Calculated properties

compound; space group; case; functional; remark; result; experiment
PtPd₅GeSi₂; Amm2; -; MACE-MPA-0 (machine-learned potential); -; bulk modulus 172 GPa; -
SrPt₂B₂N; I4/mmm; 5 GPa; PET-OMat-S (machine-learned potential); -; lowest optical phonon at the zone centre (negative if imaginary) 91.00 cm⁻¹; -
RaNiBr6; R-3m; -; DFT-PBEsol; -; bulk modulus 25 GPa; -
galena (PbS); -; -; DFT (LDA); -; volume 25 Å³ per atom; volume 25.91 Å³/atom (150 K, diffraction)
Cd4MgZnSe5Te; Cm; -3% biaxial strain in the (001) plane; DFT-HSE06; -; "lattice constant a 15.54 Å; lattice constant b 4.188 Å; lattice constant c 10.61 Å; density 5.289 g/cm³; mean distance to the nearest neighbour 2.571 Å; shortest distance from Se to its first shell of neighbours 2.492 Å"; -
HfSn₂GeO₈; Pmmm; -; DFT-PBEsol; doubtful; static permittivity 17; -
RbCrS₂; R3m; -; revTPSS; -; computed band gap 1.4 eV; -
Y₃Sc₂InN₆; P3m1; -; PET-OMat-S (machine-learned potential); -; "elastic constant C44 95.77 GPa; Poisson's ratio (Hill average) 0.232; longitudinal speed of sound in a polycrystal 7.276 km/s; transverse speed of sound in a polycrystal 4.299 km/s; elastic Debye temperature 597.6 K"; -
CaAl₂Ge₂O₈; P3̄; -; PET-OMat-S (machine-learned potential); -; "lowest optical phonon at the zone centre (negative if imaginary) 94.79 cm⁻¹; mean lattice thermal conductivity at 300 K 5.593 W/(m K); lattice thermal conductivity across the c axis at 300 K 6.239 W/(m K); lattice thermal conductivity along the c axis at 300 K 4.302 W/(m K); mean lattice thermal conductivity at 300 K with a single isotope of each element 5.638 W/(m K)"; -
HfPt₃S₈; P3̄m1; +3% (0001) biaxial strain; HSE06+D3(BJ); -; computed band gap 0.5 eV; -
Mg₄Sc₄ZnCu; Cmmm; -; DFT-PBEsol; -; volume 21 Å³ per atom; -
AgCu₅; P4/mmm; 5 GPa; DFT-HSE06; without LO-TO splitting; top optical phonon 242 cm⁻¹; -
NbW₂C; Cmcm; -; DFT-HSE06; -; volume 13 Å³ per atom; -
Na₂YAgI₆; R3; -; r²SCANh; -; computed band gap 4.1 eV; -
AgAlTe2; Pmn21; +0.8% biaxial strain in the (100) plane; DFT-HSE06; -; volume 31 Å³ per atom; unstrained AgAlTe2 (I-42d): volume 29.31 Å³/atom (diffraction)
In2BC2; I4/mmm; -; DFT-HSE06; -; energy of formation 0.8 eV per atom; -
Ge₂N₂O; Cmc2₁; -; DFT-r2SCAN; -; volume 14 Å³ per atom; volume 13.68 Å³/atom (diffraction)
Ag4Au4Se3S; Cm; -; DFT-PBEsol; -; energy of formation 0.0 eV per atom; -
PbBi₂ZrO₆; R3; -; DFT-HSE06; -; computed smallest direct gap 3.576 eV; -
AuGa₂AlSb₄; C2/m; -; r²SCAN+SOC; -; density of states within about 0.2 eV of the Fermi level 0.456 states/eV per atom; -
BeAg2HfTe3Se; P1; -; DFT-r2SCAN; -; volume 29 Å³ per atom; -
La₂Au; R3̄m; -; PET-OMat-S (machine-learned potential); without LO-TO splitting; top optical phonon 106 cm⁻¹; -
Y₂MnFe₃Al₄C₂; Fmmm; -; MACE-MPA-0 (machine-learned potential); -; energy of formation -0.4 eV per atom; -
K₂NbF₄; I4/mmm; -; DFT-PBEsol; -; density of states within about 0.2 eV of the Fermi level 0.741 states/eV per atom; -